chromium titanium niobium nitride CrTiNbN3 in P3m1, (11-20) plane strained biaxially by -2% by PET-OMat-S (machine-learned potential) → average volume per atom 9.5 A^3/atom
ordered ZnSe0.5Te0.5 in R3m by Stillinger-Weber (force field) → average volume per atom 25.6 A^3/atom
Ni2NBr in P3m1, at p = 5 GPa by PBEsol → average volume per atom 13.2 A^3/atom
δ-MoN in P63mc, -2% biaxial strain in the (0001) plane by PBEsol → average volume per atom 9.6 A^3/atom [experiment: unstrained MoN (P63mc): volume = 10.01 Å³/atom (diffraction)]
AgFeS2O8 in C2/m by PBE+U → average volume per atom 14.0 A^3/atom
bismuth gold copper sulfide Bi2AuCuS4 in Pm, (001) plane strained biaxially by -0.75% by PBEsol → average volume per atom 22.2 A^3/atom
LaNaGe2O6 in I-42m by r2SCAN → average volume per atom 10.7 A^3/atom
Si3C2Ge in Imm2, +0.8% uniaxial strain along [100] by PBEsol → average volume per atom 13.1 A^3/atom
titanium molybdenum nitride TiMoN2 in Pmm2 by PBEsol → average volume per atom 9.6 A^3/atom
α-Zr in P63/mmc by r2SCAN → average volume per atom 23.5 A^3/atom [experiment: volume = 23.28 Å³/atom (diffraction)]
zinc-blende InAs by revPBE → average volume per atom 30.1 A^3/atom [experiment: volume = 27.79 Å³/atom (diffraction)]
Ba2CaTa3O9 in P4/mmm by PBEsol → average volume per atom 13.2 A^3/atom